| Crystal | Symmetry | System | Method | Remark | Result | observed |
|---|---|---|---|---|---|---|
| Mg₂Sc₆N | Fm-3m | - | HISS | - | volume 21.2 Å³/atom | - |
| RuGa₂ | Fddd | - | r2SCAN | - | elastic Debye temperature 447.1 K | Debye temperature 450 K (orthorhombic TiSi2 type, ceramic, from elastic constants, ultrasonic pulse echo) |
| Mg2CuAlSe4 | I-42m | -3% biaxial strain in the (100) plane | r2SCAN | without LO-TO splitting | highest zone-center phonon 361 cm-1 | - |
| Ca₂Cd₃Se₄Te | Cm | - | SevenNet-l3i5 (machine-learned potential) | - | volume 26.1 Å³/atom | - |
| ordered InAs₀.₂₅P₀.₇₅ | Pm-3m | -2% axial strain in the [110] direction | PET-OMat-S (machine-learned potential) | - | lowest optical phonon at the zone centre (negative if imaginary) 28.61 cm⁻¹ | - |
| Ni₂GeO₄ | Fd-3m | - | PBEsol+DMFT | - | largest lasting moment of a d shell in the paramagnet 1.871 μB; largest instantaneous moment of a d shell 1.906 μB | - |
| Pt₃Mg | Pm-3m | - | HISS | - | calculated band gap 0.00 eV | - |
| Mg6ZnS2Se5 | R3m | - | PBEsol | - | elastic constant C13 35.00 GPa; elastic constant C33 87.82 GPa; elastic constant C44 14.23 GPa; Poisson's ratio (Hill average) 0.352; longitudinal speed of sound in a polycrystal 4.811 km/s; transverse speed of sound in a polycrystal 2.301 km/s | - |
| ordered Cd₀.₄Hg₀.₄Zn₀.₂S | R3m | (0001)-plane biaxial strain: +1.5% | HSE06 | - | calculated band gap 1.15 eV | - |
| SrPbHf2O6 | Imm2 | - | PBEsol | without LO-TO splitting | highest zone-center phonon 801 cm-1 | - |
| CaY2SbN | P4/mmm | - | PBEsol | - | bulk modulus 84 GPa | - |
| InGaSSe₂ | Cc | (010)-plane biaxial strain: -1% | vdW-DF | - | calculated smallest direct gap 0.838 eV | - |
| SrAu₅ | P6/mmm | using the SrPt₅ cell parameters | PBEsol | - | resistivity times mean free path, ρλ (along c) 9.114 10⁻¹⁶ Ω m² | - |
| ScZnRhO₄ | Imma | - | LDA+U | - | electron effective mass 0.59 m_e | - |
| CuAu-ordered CuInS₂ | P-4m2 | (110)-plane biaxial strain: +3% | HSE06 | - | lowest optical phonon at the zone centre (negative if imaginary) 68.54 cm⁻¹ | - |
| MgRuGa | Pmmm | - | optB88-vdW | - | volume 18.3 Å³/atom | - |
| Ni₃PdZn₈ | Pm-3m | - | PBEsol | - | lowest optical phonon at the zone centre (negative if imaginary) 62.30 cm⁻¹ | - |
| B2 CoFe | Pm-3m | +1.2% biaxial strain in the (110) plane | HSE06 | - | density of states within about 0.2 eV of the Fermi level 0.127 states/eV per atom; spin polarisation near the Fermi level 82.51 %; largest spin moment on one atom 3.349 μB; energy relative to the unstrained cell 3.682 meV/atom; mean in-plane stress, positive in tension 4.373 GPa | unstrained CoFe (Pm-3m): ordered moment 2.9 μB (for Fe, ordered alloy, neutron diffraction and magnetometer) |
| Nb₂Ni | I4/mcm | - | r2SCAN | - | density of states within about 0.2 eV of the Fermi level 1.101 states/eV per atom | - |
| Sr₂NiCuAs₂ | P-6m2 | using the Sr₂NiCuP₂ cell parameters | r2SCAN | doubtful: two programs disagree under PBEsol | Drude plasma energy (along c) 0.135 eV; resistivity times mean free path, ρλ (along c) 19620 10⁻¹⁶ Ω m² | - |
| TeAsCl | P6₃mc | -2.4% axial strain in the [1-100] direction | PET-MAD-S 1.6+D3(BJ) (machine-learned potential) | without LO-TO splitting | highest zone-center phonon 273 cm-1 | - |
| Sr₂AgCu | R3m | - | r2SCAN | - | resistivity from phonons at 300 K (in the basal plane) 11.06 μΩ cm; resistivity from phonons at 300 K (along c) 12.97 μΩ cm; electron-phonon coupling constant λ 0.177; electrons' mean free path at 300 K 17.59 nm | - |
| ordered In₂Si₀.₅Ge₁.₅O₇ | R-3m | - | r2SCAN+D3(BJ)-ATM | - | static dielectric constant 20.7 | - |
| BaAgGa | P4/nmm | - | HSE06 | - | volume 29.8 Å³/atom | - |